DFT results

SG4 predicts that Zr4Cu [I4/mmm] has a heat of formation of -0.1 eV atom⁻¹.
PET-OMAD-S (machine-learned potential) gives AlB4N5 [I-4m2, #119] a G_H of 234.2 GPa, a Hill Young's modulus E_H of 563.2 GPa, a single-crystal elastic constant C11 of 715.2 GPa, a single-crystal elastic constant C12 of 46.83 GPa, a single-crystal elastic constant C13 of 171.4 GPa and a single-crystal elastic constant C33 of 633.0 GPa.
rigid-ion Morse (force field) gives zinc metastannate [Amm2, #38] (remark: without LO-TO splitting) an ω_max(Γ) of 813 cm-1.
DFT (PBEsol) predicts that MgZn2S3 [P-3m1] has a single-crystal elastic constant C33 of 168.0 GPa, a single-crystal elastic constant C44 of 48.77 GPa, a polycrystalline Poisson's ratio ν (Hill average) of 0.265, a longitudinal acoustic velocity (polycrystalline average) of 6.152 km s⁻¹, a polycrystalline transverse sound velocity of 3.479 km s⁻¹ and a θ_D^el of 453.9 K.
WC gives gold [Fm-3m, #225] (under uniaxial strain of +1.5% in the [111] direction, other dimensions fixed) a DOS within ~0.2 eV of E_F of 0.281 states/eV per atom, an average Fermi velocity of 13.67 10⁵ m/s, an orientationally averaged unscreened plasma frequency of 8.956 eV, an intraband plasma energy for polarisation parallel to the basal plane of 8.976 eV, a c-axis Drude plasma frequency of 8.915 eV and a (ρλ)_avg over directions of 8.521 10⁻¹⁶ Ω m². In the lab, unstrained Au (Fm-3m) shows a plasma energy of 9.03 eV, a plasma energy of 8.7 eV and a plasma energy of 9.03 eV (by Drude fit to optical constants).
rev-vdW-DF2 gives HfPt2Te6 [R-3] an incompressibility of 30 GPa.
LC-ωPBE gives Ga4BiAs3 [P-43m, #215] a computed band gap E_g of 4.7 eV.
HSE12s gives AuCoP [F-43m, #216] a DOS within ~0.2 eV of E_F of 0.348 states/eV per atom, a spin polarization near the Fermi level of -6.16 % and a maximum spin magnetic moment on a single atom of 2.022 Bohr magnetons.
hybrid DFT (HSE06) gives Cd2MnCl6 [P-31m, #162] a maximum spin magnetic moment on a single atom of 4.576 Bohr magnetons.
r²SCAN+D3(BJ)-ATM predicts that InAlPAs [R3m, #160] has an average volume per atom of 24 Å³ per atom.
hybrid DFT (HSE06) gives WPd3 [I4/mmm, #139] (+2% uniaxial strain parallel to [110]) a computed band gap E_g of 0.0 eV.
HSE06+D3 gives Bi4As2Se3 [P-3m1, #164] (-1% uniaxial strain parallel to [1-100]) a lattice constant a of 4.127 angstrom, a cell parameter along the c axis of 16.85 angstrom, a ρ of 8.119 g/cm3, a mean nearest-neighbour distance of 2.861 angstrom, a shortest bond length from Se to its first coordination sphere of 2.819 angstrom and a d_max from Se to its first coordination shell of 3.074 angstrom.
DFT (PBEsol) gives ordered Cs0.4Li0.6At [C2/m, #12] ((100) in-plane biaxial strain of +1.2%) an average volume per atom of 41 Å³ per atom.
SevenNet-0 (machine-learned potential) gives Ba3MgO [Pm-3m, #221] a heat of formation of -1.1 eV atom⁻¹.
AM05 gives Ga3GeCN3 [Pm, #6] (constrained to the Ga3SiCN3 lattice) a computed band gap E_g of 2.4 eV.
DFT (PBEsol) gives Ga7NP6 [I-4m2] an average volume per atom of 19 Å³ per atom.
hybrid DFT (HSE06) predicts that YTi2N3 [I4/mmm] (at 1.5 GPa) has an average volume per atom of 11 Å³ per atom.
DFT (PBEsol) predicts that Nb2TiSiC4 [P3m1, #156] (+0.8% uniaxial strain parallel to [11-20]) has an average volume per atom of 13 Å³ per atom.
vdW-DF-C09 gives ordered Sr0.5Ca0.5O [I41/amd, #141] a lowest optical-branch frequency at the BZ center (negative for an imaginary mode) of 145.5 cm-1.
PET-OMAD-S (machine-learned potential) predicts that Ba2AlGeP [P21/m, #11] has a G_H of 17.07 GPa, a Hill Young's modulus E_H of 43.90 GPa, a polycrystalline Poisson's ratio ν (Hill average) of 0.286, a longitudinal acoustic velocity (polycrystalline average) of 3.539 km s⁻¹, a polycrystalline transverse sound velocity of 1.937 km s⁻¹ and a θ_D^el of 207.9 K.
DFT (r2SCAN) gives iron diboride [Pnma, #62] an average volume per atom of 7 Å³ per atom. As measured, FeB2 (P6/mmm) has a volume of 8.12 Å³/atom (diffraction).
TPSS predicts that magnesium boron nitride [P4/mmm, #123] ((001) in-plane biaxial strain of +1.5%) has an average volume per atom of 11 Å³ per atom. In the lab, unstrained Mg3BN3 (P63/mmc) shows a volume of 12.46 Å³/atom (diffraction).
hybrid DFT (HSE06) predicts that GeHf2SiSb2 [P-4m2] has a DOS within ~0.2 eV of E_F of 0.275 states/eV per atom.
r²SCAN+D3(BJ)-ATM gives InGaAl4P2As4 [Cm] (+2% biaxial strain in the (100) plane) an average high-frequency dielectric constant of 8.950 and a directionally averaged long-wavelength refractive index of 2.992.
hybrid DFT (HSE06) predicts that rock-salt hafnium nitride [Fm-3m, #225] (+0.8% uniaxial strain parallel to [111]) has a DOS within ~0.2 eV of E_F of 0.265 states/eV per atom, an average Fermi velocity of 12.31 10⁵ m/s, an energy relative to the unstrained structure of 0.508 meV atom⁻¹ and an applied uniaxial stress (σ > 0 for tension) of 2.125 GPa.
hybrid DFT (HSE06) gives cubic Laves phase TiCo2 (+5.4% shear, axes [001] and [110]) a DOS within ~0.2 eV of E_F of 0.889 states/eV per atom, an energy relative to the unstrained structure of 7.774 meV atom⁻¹ and a shear stress of 5.166 GPa.
r²SCAN+SOC predicts that Cu3Au-type VPt3 (-3% uniaxial strain parallel to [001]) has a computed band gap E_g of 0.0 eV.
DFT (r2SCAN) predicts that potassium hexafluorostannate [P-31m, #162] has a lowest optical-branch frequency at the BZ center (negative for an imaginary mode) of -44.23 cm-1, an average high-frequency dielectric constant of 1.905, a directionally averaged long-wavelength refractive index of 1.380 and a birefringence n_∥ − n_⊥ relative to the optic axis of -0.005.
DFT (PBEsol) gives CsNaLi2Te2 [P4mm, #99] a hole effective mass m_h* harmonically averaged over directions of 0.708 m₀, a G_H of 6.73 GPa, a Hill Young's modulus E_H of 17.77 GPa, a single-crystal elastic constant C11 of 38.25 GPa and a single-crystal elastic constant C12 of 2.86 GPa.
hybrid DFT (HSE06) gives SrSeF6 [C2/m] (remark: without LO-TO splitting) an ω_max(Γ) of 593 cm-1.
PET-OMat-S (machine-learned potential) gives Cd2Ag3 [Immm, #71] (-1.5% uniaxial strain parallel to [001]) an average volume per atom of 19 Å³ per atom.
DFT (r2SCAN) gives HfTiAg [P4/nmm, #129] a lowest optical-branch frequency at the BZ center (negative for an imaginary mode) of 72.99 cm-1.